When the (110) surface plane of tetragonal CoPtCuAl5 [P4mm] (film thickness 6.0 Å) is calculated with DFT-PBEsol, the surface energy γ is 1.54 J m-2.
We ran hybrid DFT (HSE06) on tetragonal Au5Ag4 [I4/mmm] (remark: doubtful: it includes the strain energy of another functional's geometry) and found that its E_f is -0.05 eV per atom.
When the (100) surface plane of tetragonal YNiP2 [I-4m2] (film thickness 7.5 Å) is calculated with DFT-PBEsol, the work function φ is 3.91 eV.
We ran r2SCAN+SOC on an In-on-Bi substitution in tetragonal Ga3Bi [P4mm] (on 1 of 8 sublattice sites) (remark: doubtful: it includes the strain energy of another functional's geometry) and found that its substitution energy is -0.32 eV.
When a neutral K interstitial in KCr5S8 [C2/m] (28-atom cell, from the pure elements) is calculated with DFT (r2SCAN) (remark: not the ground state), the formation energy is 0.47 eV.
When a neutral O interstitial in TaSn3SSe7 [Pm] (24-atom cell) is calculated with r2SCAN+D3(BJ), the maximum host-atom displacement is 0.619 Å.
When rhombohedral CaMg2Pt9 [R-3m] is calculated with hybrid DFT (HSE06), the density of states within about 0.4 eV of the Fermi energy is 0.480 states/eV per atom.
We ran DFT-PBEsol on monoclinic Al5Ga3As6Sb2 [Cm] and found that its alloy formation enthalpy from the Pm parent compounds Ga4As3Sb and Al4As3Sb is 7.758 meV/atom.
We ran optPBE-vdW on the (001) surface plane of cubic Zr3Zn2O [P4_132] (film thickness 5.4 Å) (remark: doubtful: it includes the strain energy of another functional's geometry) and found that its surface energy γ is 1.77 J m-2.
When the (010) surface plane of orthorhombic HfSiC2 [Pmc2_1] (film thickness 12.4 Å) is calculated with GW (G₀W₀@r2SCAN), the calculated smallest direct gap is 1.092 eV.
When the (010) surface of RhBi2 [P21/c] (6.8 Å film) is calculated with WC (remark: doubtful: it includes the strain energy of another functional's geometry), the surface energy γ is 0.91 J m-2.
We ran MS0 on a W-on-Pt substitution in damiaoite (PtIn2) (on 1 of 8 sublattice sites) and found that its density of states within about 0.4 eV of the Fermi energy is 0.449 states/eV per atom.
We ran vdW-DF-C09 on beta-PbO [Pbcm] (remark: doubtful: it includes the strain energy of another functional's geometry) and found that its E_f is -1.19 eV per atom. Measurements on PbO (Pbcm) find a formation enthalpy of -1.1159 eV/atom (β, yellow, orthorhombic, 298.15 K).
We ran DFT (r2SCAN) on tetragonal Ba4Sr8MgIn3 [I4mm] and found that its E_f is -0.23 eV per atom.
When a neutral N-site vacancy in wurtzite InN [P6_3mc] (supercell of 36 atoms, under indium-rich conditions) is calculated with r2SCAN+rVV10 (remark: doubtful: it includes the strain energy of another functional's geometry), the formation energy is 1.64 eV.
We ran hybrid DFT (HSE06) on the (100) surface plane of trirutile NiSb2O6 (film thickness 9.3 Å) and found that its calculated energy gap is 2.61 eV. As measured, NiSb2O6 (tetragonal trirutile, P42/mnm) has a band gap of 3.2 eV (powder, nanostructure, UV-vis absorption).
We ran AM05 on the (11-20) surface plane of trigonal LiLuSTe [P3m1] (film thickness 12.2 Å) (remark: doubtful: it includes the strain energy of another functional's geometry) and found that its surface energy γ is 0.58 J m-2.
We ran r2SCAN+SOC on the (110) surface of Ta8Ag [I4/mmm] (13.6 Å film) (remark: doubtful: it includes the strain energy of another functional's geometry) and found that its surface energy γ is 2.95 J m-2.
We ran DFT (r2SCAN) on the (101) surface plane of tetragonal K2MnCl4Br2 [I4/mmm] (film thickness 17.0 Å) and found that its largest single-site spin moment (m_max) is 3.070 μB.
When a Cl-on-C substitution (site 1 of 2) in monoclinic Hf4NbC2N3 [Cm] (on 1 of 6 sublattice sites) is calculated with DFT (r2SCAN), the cell parameter a is 10.27 Å, the b is 4.594 Å, the c lattice constant is 7.261 Å, the average nearest-neighbor distance at the 6-coordinate dopant site is 2.520 Å and the relative change in mean atomic volume is 2.885 %.
When the (001) surface plane of orthorhombic PtBi2 [Pnnm] (film thickness 10.4 Å) is calculated with r2SCAN+SOC, the work function φ is 4.43 eV.
When an Au-on-Ir substitution in A15 V3Ir [Pm-3n] (on 1 of 8 sublattice sites) is calculated with r2SCAN+rVV10, the density of states within about 0.4 eV of the Fermi energy is 0.805 states/eV per atom.
When the (110) surface plane of tetragonal V2RhPd2 [I4/mmm] (film thickness 5.7 Å) is calculated with PET-OMat-S (machine-learned potential), the surface energy γ is 2.16 J m-2.
We ran hybrid DFT (HSE06) on a Pb-on-Sn substitution in CdI2-type SnSe2 (on 1 of 9 sublattice sites) and found that its calculated width of the largest electronic gap close to E_F is 0.586 eV and its calculated HOMO-LUMO energy gap ΔE_HL is 0.586 eV. When undoped SnSe2 (1T layered hexagonal (trigonal), P-3m1) is measured, the band gap is 1.0 eV (optical absorption).
We ran PBEsol+D3 on the (010) surface plane of orthorhombic SrCaAuZn [Amm2] (film thickness 6.5 Å) (remark: doubtful: it includes the strain energy of another functional's geometry) and found that its surface energy γ is 0.97 J m-2.
When the (11-20) surface of TiAuAl [P63/mmc] (6.6 Å film) is calculated with hybrid DFT (HSE06) (remark: doubtful: it includes the strain energy of another functional's geometry), the surface energy γ is 1.78 J m-2.
When a neutral Nb interstitial in NiNbGe2 [P4/nmm] (32-atom cell, from the pure elements) is calculated with DFT (r2SCAN) (remark: doubtful), the formation energy is 4.51 eV.
We ran r2SCAN+D3(BJ) on a neutral B vacancy in VB2F8 [C2/m] (33-atom cell) and found that its total spin moment per cell is 6 μB and its largest single-site spin moment (m_max) is 2.267 μB.
We ran DFT (r2SCAN) on the (101) surface of Mg2Sc2Ir4B [I4/mmm] (18.7 Å film) and found that its mean nearest-neighbour distance is 2.276 Å, its slab thickness between the outermost nuclei is 17.87 Å and its shortest interatomic distance is 2.054 Å.
We ran DFT (r2SCAN) on a N-on-O substitution in cubic ReO3 (doped with 8.33% nitrogen) and found that its cell parameter a is 3.751 Å, its average nearest-neighbor distance at the 2-coordinate dopant site is 1.835 Å and its relative change in mean atomic volume is 0.435 %.
When the (100) surface plane of tetragonal CaRh2GaSi [P4/nmm] (film thickness 8.2 Å) is calculated with hybrid DFT (HSE06), the work function φ is 3.86 eV.
We ran DFT (r2SCAN) on a neutral Sn-on-Mn antisite (site 1 of 2) in MgMn2SnO6 [R3] (40-atom cell) and found that its mean outward NN displacement Δr around the defect is 0.093 Å and its maximum host-atom displacement is 0.137 Å.